Computed values

* manganese(III) fluoride in P312: r2SCAN+U (remark: the magnetic order is undecided) largest atomic magnetic moment 4.26 μB, μ$_{0M}$ 0.78 T, energy of the lowest non-ferromagnetic order relative to the ferromagnetic state 0.0 meV per magnetic atom [experiment: MnF3 (monoclinic, C2/c): ordered moment = 4 μB (for Mn, 4.2 K)]
* GdMoO$_4$ in P2/c: GGA-PBE formation enthalpy -2.62 eV per atom
* HgPdV2S4 in C2/m: r²SCAN largest atomic magnetic moment 1.41 μB, μ$_{0M}$ 0.00 T, magnitude of the spin polarization at the Fermi level 0.0 %
* magnesium borohydride in P$\bar{3}$m1: vdW-DF-cx calculated difference between the minimum direct gap and the fundamental band gap of the freestanding monolayer 0.07 eV, IP of the freestanding monolayer 8.62 eV, work function difference ΔΦ between the two faces of a free-standing layer 0.00 eV, calculated band gap shift of the free-standing single layer relative to the bulk 0.76 eV, total magnetic moment per area of an isolated single layer 0 μB per nm²
* potassium cuprate(III) in Cmcm: HSE06 net magnetization 0.00 μB per atom
* CoThBr$_6$ in R3: r2SCAN+U theoretical density 4.66 g cm⁻³, energy relative to competing phases 38 meV per atom
* γ-lithium thiophosphate: r²SCAN net magnetization 0.00 μB per atom
* W$_2$CoNiSi$_2$ in Cmcm: r²SCAN formation enthalpy -0.39 eV per atom
* AuOBr in P3m1: r2SCAN+rVV10 net magnetization 0.00 μB per atom
* CaEuAs in I4/mmm: r²SCAN net magnetization 0.00 μB per atom
* TiMnSi in P$\bar{6}$2m, spin polarisation off: r²SCAN theoretical density 5.65 g cm⁻³, cohesive energy (E$_{coh}$) 4.79 eV per atom, DOS at the Fermi level 0.355 per eV per atom
* βII-lithium manganese silicate, double counting: following, kelvin: 600: PBEsol+DMFT at 600 K DMFT magnetic-ion character of the band-edge states (lesser of the two edge values, 0 if there is no gap or a broad band defines it) 34 %, mean long-time local moment on manganese in dynamical mean-field theory 4.8 μB
* Li$_7$AlO$_2$(PO$_4$)$_2$ in P2$_1$: r²SCAN volume 9.8 Å³ per atom
* Rb$_2$CrBr$_4$ in P4/mmm: r2SCAN+rVV10 volume 36.7 Å³ per atom
* Gd(OH)2Br in P21/m: r2SCAN+rVV10 theoretical density 5.93 g cm⁻³, energy relative to competing phases -55 meV per atom, cohesive energy (E$_{coh}$) 4.89 eV per atom
* GaAlTe2 in Cm: HSE06 calculated E$_g$^dir 2.04 eV
* Cr3VO6 in R3, gap: own, wavelength: 589, thickness: 500: r2SCAN+U calculated blueshift of the optical absorption onset from the electronic band gap 0.05 eV, calculated E$_P$ at the smallest direct gap 0.03 eV, polarization-dependent absorption edge shift 0.01 eV, linear absorption coefficient at a wavelength of 589 nm 0.00 per μm, theoretical maximum solar cell efficiency for a film 500 nm thick 20.4 %, 589 nm refractive index 2.67
* Ra$_2$AgO$_3$ in C2/m: r²SCAN formation enthalpy -1.90 eV per atom
* ordered Sr$_{0.5}$Ca$_{0.5}$MgSi in Pmn2$_1$: r²SCAN theoretical density 2.68 g cm⁻³, energy relative to competing phases 15 meV per atom, cohesive energy (E$_{coh}$) 3.25 eV per atom
* Mn$_2$ZrSn in Fm$\bar{3}$m: r²SCAN net magnetization 1.51 μB per atom
* YNi$_2$ in Fd$\bar{3}$m: r²SCAN shear modulus of elasticity 51 GPa, Young's modulus (Y) 134 GPa
* ZrCr$_2$H$_2$ in I$\bar{4}$: GGA-PBE shear modulus of elasticity 59 GPa, Young's modulus (Y) 152 GPa
* BaI2 in Fm-3m: r2SCAN+rVV10 theoretical density 4.63 g cm⁻³, cohesive energy (E$_{coh}$) 3.77 eV per atom [experiment: BaI2 (C23, Pnma): density = 5.15 g/cm³; BaI2 (Pnma): cohesive energy = 3.55 eV per atom (heats of formation)]
* CaYbHf$_2$O$_6$ in P2$_1$/m: HSE06 calculated electronic band gap 2.27 eV
* MgAu$_2$O$_6$ in P$\bar{3}$1m: r2SCAN+rVV10 calculated electronic band gap 1.23 eV
* BiSnO2Br in P4/mmm: r2SCAN+rVV10 formation enthalpy -1.29 eV per atom
* orthorhombic ZnGeN2 in Pna21: r²SCAN ion-clamped dielectric constant (r²SCAN) 5.48
* TiCd in P4/mmm: r²SCAN volume 18.7 Å³ per atom [experiment: TiCd (P4/nmm): volume = 18.88 Å³/atom (diffraction)]
* KNiAs in P6$_3$/mmc: r2SCAN+rVV10 net magnetization 0.00 μB per atom
* K$_2$Sr(O$_2$)$_2$ in Ibam: r²SCAN net magnetization 0.00 μB per atom
* Rb2NiVCl6 in Fm-3m: r2SCAN+U largest atomic magnetic moment 2.56 μB, μ$_{0M}$ 0.24 T, energy of the lowest non-ferromagnetic order relative to the ferromagnetic state 11 meV per magnetic atom
* YSiI in P$\bar{3}$m1: r2SCAN+rVV10 formation enthalpy -1.17 eV per atom